DFT results

We ran PW91 on β1-trinickel silicide and found that its compression modulus is 210 GPa.
When PbBaF₄ in R3̄m, #166 is calculated with GGA-PBE, the compression modulus is 60 GPa.
We ran PET-OMat-S (machine-learned potential) on NiMg₃C₄ in Immm, #71 and found that its compression modulus is 120 GPa.
We ran PET-OMat-S (machine-learned potential) on MnCdSe₂ in Pm, #6 and found that its compression modulus is 46 GPa.
We ran PET-MAD-S 1.6 (machine-learned potential) on HfZr₂CN₂ in I4/mmm, #139 and found that its compression modulus is 210 GPa.
We ran SevenNet-l3i5 (machine-learned potential) on Ni₃Zr in Pm3̄m, #221 (at the lattice parameters of TiNi₃) and found that its compression modulus is 318 GPa.
We ran GGA-PBE on ordered Mg₀.₇₅Zn₀.₂₅O in R3̄m, #166 and found that its compression modulus is 156 GPa.
We ran PW91 on PbSnSi₆ in R3m, #160 and found that its compression modulus is 65 GPa.
When α-molybdenum disilicide is calculated with GGA-PBEsol, the compression modulus is 220 GPa. In the lab, it shows a bulk modulus of 193.5 GPa (tetragonal, sample density 6.041 g/cm3, about 97% dense).
When ordered Sn₁.₅Ge₁.₅N₄ in R3, #146 is calculated with PET-OMat-S (machine-learned potential), the compression modulus is 122 GPa.
We ran GGA-PBE on wurtzite gallium antimonide and found that its compression modulus is 45 GPa. In the lab, GaSb (zincblende, F-43m) shows a bulk modulus of 56.3 GPa.
When Sn5Ge3 in P-43m is calculated with GGA-PBE, the compression modulus is 43 GPa.
When Nb₂Ti₄CN₅ in P3̄m1, #164 is calculated with MACE-MPA-0 (machine-learned potential), the compression modulus is 285 GPa.
We ran MEAM (force field) on VTi₇ in P6̄m2, #187 and found that its compression modulus is 113 GPa.
When Cd₂BaSb₂ in P3̄m1, #164 (at the lattice parameters of BaCd₂As₂) is calculated with GGA-PBE, the compression modulus is 72 GPa.
We ran PET-OMAD-S (machine-learned potential) on ordered Ta₀.₂Nb₀.₈N in R3̄m, #166 and found that its compression modulus is 337 GPa.
We ran MACE-MPA-0 (machine-learned potential) on TaMg₄Ca in P6̄m2, #187 and found that its compression modulus is 37 GPa.
We ran LDA on 2H-WS2 in P63/mmc and found that its compression modulus is 68 GPa. Experiment gives it a bulk modulus of 61 GPa.
We ran Stillinger-Weber (force field) on ordered Cd₀.₄Zn₀.₆Se₀.₆Te₀.₄ in R3m, #160 and found that its compression modulus is 60 GPa.
When iridium is calculated with LDA, the compression modulus is 408 GPa. When it is measured, the bulk modulus is 339 GPa (fcc, high-pressure powder XRD).
We ran GGA-PBEsol on MgCdS2 in I-42d and found that its compression modulus is 59 GPa.
We ran r²SCAN on delta′-NbN in P63/mmc (started as NiAs type) and found that its compression modulus is 322 GPa. In experiments on NbN (hexagonal epsilon, P63/mmc), the bulk modulus is 373 GPa (ceramic, 300 K, ultrasonic measurements).
We ran r2SCAN+rVV10 on B1 lead sulfide and found that its compression modulus is 61 GPa. Measurements on it find a bulk modulus of 52.9 GPa.
We ran GGA-PBEsol on In₄C₃N in Pm3̄m, #221 and found that its compression modulus is 149 GPa.
When Pt₃S₂Se₄ in C2/m, #12 is calculated with optB88-vdW (remark: doubtful: it relaxed to a cell whose proportions differ from the given one's by over 8%), the compression modulus is 47 GPa.
We ran PET-MAD-S 1.6 (machine-learned potential) on lithium zinc nitride in P4̄3m, #215 and found that its compression modulus is 108 GPa.
When C₅Si₇ in Cm, #8 is calculated with GFN1-xTB (tight binding), the compression modulus is 119 GPa.
When ordered Ge₀.₇₅Sn₀.₂₅Se₀.₈₇₅Te₀.₁₂₅ in Pm, #6 is calculated with PET-OMAD-S (machine-learned potential), the compression modulus is 42 GPa.
We ran rVV10 on Sc₂SnTe₄ in R3̄m, #166 (at the lattice parameters of GeSc₂Te₄) and found that its compression modulus is 45 GPa.
We ran MACE-MPA-0 (machine-learned potential) on Co2NiAl in P-6m2 and found that its compression modulus is 175 GPa.
We ran MACE-MPA-0+D3(BJ) (machine-learned potential) on SrBaOS in P4/mmm, #123 and found that its compression modulus is 55 GPa.
When L12 titanium trialuminide in Pm3̄m, #221 is calculated with SevenNet-0 (machine-learned potential), the compression modulus is 96 GPa. Measurements on TiAl3 (tI8, I4/mmm) find a bulk modulus of 105.6 GPa (polycrystal, average of single-crystal constants).